Calculations on a Ge_Ga center in vanadium gallium silicide (V6GaSi) [Pm-3] (substituted fraction x = 1/4) with DFT (PBEsol) yield an energy of substitution of -0.78 eV.

With HSE06@PBE, we obtain for the (110) surface plane of 3C-SiC [F-43m] (10.8 Å thick hydrogen-passivated film) a calculated band gap of 2.75 eV. When bulk SiC (F-43m) is measured, the band gap is 2.3 eV.

Calculations on a (0001)-oriented film of Te (ca. 12 Å thick, outermost tellurium exchanged for sulfur) with PW91 (remark: doubtful) yield an average DOS within approximately ±0.2 eV of the Fermi level of 0.104 states/eV per atom.

Calculations on a 2D form of lead tin iodide (Pb3SnI8) [P2/m] (1-layer slab) with PBE+D3(BJ) yield an electron affinity χ of 3.76 eV.

With MACE-MPA-0 (machine-learned potential), we obtain for an In_Al⁰ center (next to 4 P) in In2Al2P3As [Amm2] (32-atom supercell, referenced to the pure elements) a formation energy of 0.71 eV.

With DFT (r2SCAN), we obtain for the (001) surface plane of fcc La [Fm-3m] (12.8 Å thick) (remark: doubtful) an average DOS within approximately ±0.2 eV of the Fermi level of 1.464 states/eV per atom.

With DFT (PBEsol), we obtain for a (11-20)-oriented film of AlBAs2 (thickness ≈ 9 Å, indexed as {110} in the underlying cubic cell) a valence band maximum below the vacuum level of 4.95 eV.

With DFT-LDA, we obtain for a V_Ni⁰ center (4-fold site) in nickel phosphide (Ni2P) [P31m] (27 atoms per supercell) an average DOS within approximately ±0.4 eV of the Fermi level of 0.578 states/eV per atom.

With DFT-LDA, we obtain for NaAsF6 [Fm-3m] a calculated band gap of 4.94 eV.

With DFT (PBE), we obtain for ordered In0.25Ga0.75N [P-43m] (remark: doubtful: it includes the strain energy of another functional's geometry) an energy of mixing ΔE_mix (reference states: InN and GaN, both in space group F-43m) of 30.22 meV atom⁻¹.

Calculations on the (010) surface plane of magnesium cadmium zinc oxide (MgCdZn2O4) [Amm2] (8.0 Å thick) with DFT (r2SCAN) yield a valence band maximum below the vacuum level of 5.06 eV.

Calculations on the (110) surface plane of double perovskite Ba2YTaO6 [Fm-3m] (6.0 Å thick) with HSE06@PBE yield a calculated band gap of 3.58 eV. Experimentally, bulk Ba2YTaO6 (Fm-3m) has a band gap of 4.6 eV (powder, diffuse reflectance).

With PBE+D3(BJ), we obtain for Ti3F6Br5Cl [C2] (remark: doubtful) an ε∞ (isotropic average) of 3.793.

With DFT (PBE), we obtain for the (010) surface plane of nickel gallium arsenide (Ni2GaAs) [Pmn21] (10.9 Å thick) a workfunction of 4.21 eV.

Calculations on a V_Ge⁰ center (site 1 of 2) in a sheet of GeAsSe (24 atoms per supercell) with PBE+D3(BJ) yield a calculated largest eigenvalue gap in the neighborhood of the Fermi level of 0.680 eV and a calculated E_LUMO − E_HOMO of 0.680 eV.

Calculations on the (001) surface plane of nickel silicide (NiSi) [Pmmn] (9.4 Å thick) with PW91 (remark: doubtful: it includes the strain energy of another functional's geometry) yield a surface formation energy of 1.42 J m-2.